According to r²SCAN, CsLuHf2O6 [Amm2] (at 1.5 GPa) (remark: doubtful) has an electron effective mass m* of 1.07 m₀.
According to optB88-vdW, fcc Ir [No. 225] has an electronic density of states near the Fermi level (within about 0.2 eV) of 0.987 states/eV per atom, a mean Fermi speed of 7.525 10⁵ m/s, a free-carrier plasma energy averaged over all directions of 10.46 eV and a direction-averaged resistivity scaling figure of merit (ρ0λ) of 3.708 10⁻¹⁶ Ω m². Measurements on Ir (Fm-3m) find a product of resistivity and mean free path of 3.8 10⁻¹⁶ Ω m² (film, 295 K, by Fuchs' model, Fuchs-Sondheimer fit of resistivity against thickness).
According to GGA-PBE, CuZn₂InSe₄ [No. 121] (under 1 GPa) (remark: without LO-TO splitting) has a highest optical phonon frequency at Γ of 213 1/cm.
At the HSE06@PBE level, W₂MoO₉ [No. 65] shows a calculated minimum direct band gap of 2.633 eV.
At the LAK level, CsCl-type RuGa shows an electronic density of states near the Fermi level (within about 0.2 eV) of 0.903 states/eV per atom and a mean Fermi speed of 4.757 10⁵ m/s.
At the MACE-MPA-0 (machine-learned potential) level, In₃GaN₂As₂ [No. 156] (remark: without LO-TO splitting) shows a highest optical phonon frequency at Γ of 506 1/cm.
At the GGA-PBE level, sulvanite-type Cu3TaSe4 [P-43m] (-1.5% uniaxial strain along [111], other dimensions held) (remark: doubtful) shows a σ_uniaxial (tensile > 0) of -0.914 GPa.
At the GGA-PBEsol level, a 2D slab of Si shows a workfunction of 4.65 eV.
At the GGA-PBE level, LuSc₂N₃ [No. 71] (uniaxially strained by +0.8% along [001]) shows a mean atomic volume of 12.3 Å³/atom.
At the PET-OMat-S (machine-learned potential) level, α-GeTe (ε_biax = -1% in the (0001) plane) shows a frequency of the lowest Γ-point optical mode (negative values denote imaginary frequencies) of 106.4 1/cm.
At the GGA-PBEsol level, AlB2-type BaGa2 [P6/mmm] shows a mean atomic volume of 28.0 Å³/atom.
According to LAK, a 2D slab of MoSe₂ (biaxial strain ε∥ = +1%) has a calculated band gap of 1.38 eV.